Computed values

In1 Se2 Y1 (R3m) by hybrid DFT (HSE06) → calculated band gap 0.84 eV
Ga3 Sr2 (Fdd2), (100) slab, 15.6 Å thin film by PBEsol+D3(BJ) → calculated band gap 0.00 eV
Ca2 Cu3, slab model of the (10-10) surface, ca. 11 Å thick by WC → calculated band gap 0.00 eV
TlSbTeO6 (P312), (11-20) surface, 7.9 Å film by DFT (PBEsol) → calculated band gap 2.08 eV
Au1 Cu8 Ni2 (C2/m), (001) slab, 5.5 Å thin film by hybrid DFT (HSE06) → calculated band gap 0.00 eV
Hf1 S8 Sn3 (Cm) by HSE06+D3(BJ) → calculated band gap 2.01 eV
theta-alumina (C2/m), (100) slab, 22.9 Å thin film by HSE06@PBE → calculated band gap 6.22 eV; vs experimental value: bulk Al2O3 (θ, C2/m): band gap = 7.4 eV
quaternary Heusler TiFeCoSn, (110) slab, 6.3 Å thin film by DFT (PBEsol) (remark: doubtful) → calculated band gap 0.00 eV
La1 O3 Sr2 (C2/m) by hybrid DFT (HSE06) → calculated band gap 0.00 eV
TaTe2 (tantalum ditelluride) (R3m), 2D form, 1 monolayer by r2SCAN+rVV10 → calculated band gap 0.00 eV; vs experimental value: bulk TaTe2 (C2/m): band gap = 0 eV (metallic, no gap)
Cd2 Mg1 S1 Te2 (P3m1), (11-20) slab, 4.4 Å thin film by DFT (PBEsol) → calculated band gap 2.32 eV
Sc3Ir2Ga4 (C2/m), (110) surface, 7.8 Å film by hybrid DFT (HSE06) → calculated band gap 0.00 eV